Calculations on CsNaSe [F-43m, #216] with PBEsol yield a computed minimum direct band gap of 2.008 eV.

With PBEsol, we obtain for Ga2Al3P5 [C2, #5] (in the Ga2Al3As5 lattice) a static relative permittivity of 12.6.

With PBEsol, we obtain for CdB2HfO6 [R-3] (at 6 GPa) an a-axis length of 4.871 Å, a unit-cell edge length c of 15.19 Å, a calculated density of 6.521 g/cm3, a mean nearest-neighbour distance of 1.534 Å, a shortest center-to-vertex distance in the O coordination polyhedron of 1.374 Å and a maximum distance from O to its first-shell neighbors of 1.374 Å.

Calculations on TiS [R-3m] with MACE-MPA-0 (machine-learned potential) (remark: doubtful: it relaxed to a cell whose proportions differ from the given one's by over 8%) yield an atomic volume of 14.8 A^3/atom. When it is measured, the volume is 14.86 Å³/atom (diffraction).